Computed values

hexagonal SrKSb [P63/mmc], (10-10) surface, slab thickness = 20.0 Å; r2SCAN+D3(BJ)-ATM+SOC (remark: doubtful: it includes the strain energy of another functional's geometry); specific surface energy 1.01 J/m2
tetragonal Pd8Nb [I4/mmm], (100) surface, slab thickness = 8.2 Å; HSE06; WF 4.69 eV
monoclinic Ga6PAs5 [C2], (100) surface, slab thickness = 6.0 Å; HSE06; valence band maximum below the vacuum level 5.53 eV
In2GaAlTe4 [C2], (100) surface, 17.6 Å film; HSE06 (remark: doubtful: it includes the strain energy of another functional's geometry); specific surface energy 0.21 J/m2
CoNi2 [Immm], (001) surface, 3.7 Å film; PBEsol; calculated VBM–CBM gap 0.00 eV
hcp Al [P63/mmc], Hg substituting for Al, 1 in 48; r2SCAN; cell parameter a 2.815 Å; cell length c 4.711 Å; avg. dopant–NN distance (12 neighbors) 2.890 Å; lattice volume change on a per-atom basis 0.970 %
Ag4PdMg5, slab cut parallel to the (101) plane, ~13 Å thick ({510} of the parent cubic lattice), outermost Ag replaced by Cu; PBEsol; WF 3.80 eV
orthorhombic Pd2GdGe2 [Fmmm]; HSE06; DOS within ~0.4 eV of E_F 0.385 states/eV per atom; near-E_F spin polarization -6.81 %; highest spin magnetic moment among all atomic sites 7.138 μB
tetragonal Ni2PtTi2 [P4/mbm], (100) surface, slab thickness = 10.1 Å; LDA; WF 3.77 eV
hexagonal Mg3BN3 [P63/mmc], Te(Mg) (4-fold site), 1-in-18 replacement; B1WC; calculated largest spacing between adjacent energy levels near the Fermi level 1.354 eV; calculated gap between the highest occupied and lowest unoccupied levels 1.354 eV
tetragonal Mn2BaGe2 [I4/mmm], (100) surface, slab thickness = 6.0 Å; HSEsol (remark: doubtful); WF 3.22 eV
tetragonal Rh3Hf2Y [P4/mmm]; PBEsol; frequency of the lowest Γ-point optical mode (negative values denote imaginary frequencies) 54.07 cm^-1
orthorhombic Mo2WNbSe8 [Imm2]; GFN1-xTB (tight binding) (remark: doubtful: the cell's symmetry or starting geometry may have kept it from a lower structure); DOS within ~0.4 eV of E_F 0.351 states/eV per atom
tetragonal CdSe [P42/mnm], (001) surface, slab thickness = 10.8 Å; Stillinger-Weber (force field); specific surface energy 0.72 J/m2
tetragonal Al2Pt5Mg [I4/mmm], (100) surface, slab thickness = 4.0 Å; HSE06 (remark: doubtful); WF 4.60 eV
M-YTaO4 [C2/c]; HISS; calculated largest spacing between adjacent energy levels near the Fermi level 6.580 eV; calculated gap between the highest occupied and lowest unoccupied levels 6.580 eV; vs measured: band gap = 5.0 eV (transmittance)
monoclinic BiNiLaBaO6 [Cm], Mo(Bi), 1-in-4 replacement; r2SCAN (remark: doubtful: the cells may be in different spin or electronic states, so their differences needn't come from the stated change); substitution energy -6.45 eV
cubic AlV6Ge [Pm-3]; PBEsol+DMFT; largest long-lived d-shell local moment in the paramagnetic state 0.402 μB; max. d-shell μ_inst 1.919 μB
tetragonal Ru2LaGe2 [I4/mmm]; LDA; DOS within ~0.2 eV of E_F 0.452 states/eV per atom
monoclinic MnTe2S6 [C2/m], V(S)^{×} (next to 1 Mn), 27-atom cell, μ_i = μ_i(pure element); rVV10; E_f 1.06 eV
rhombohedral TcAg2I6 [R-3], two-dimensional structure, number of layers: 1; vdW-DF3-opt1; WF 5.50 eV
Sr2Zn3Ga5 [P-4m2], neutral Ga vacancy (site 4 of 4), 30-atom cell; r2SCAN; DOS within ~0.4 eV of E_F 0.328 states/eV per atom
Sn2HfF8, neutral F vacancy (site 3 of 3) in a sheet, 33-atom cell; PBEsol (remark: doubtful); valence band maximum below the vacuum level 4.28 eV
tetragonal Pd2Mg4Ca [P42/mnm], (001) surface, slab thickness = 8.8 Å; r2SCAN+rVV10; WF 3.72 eV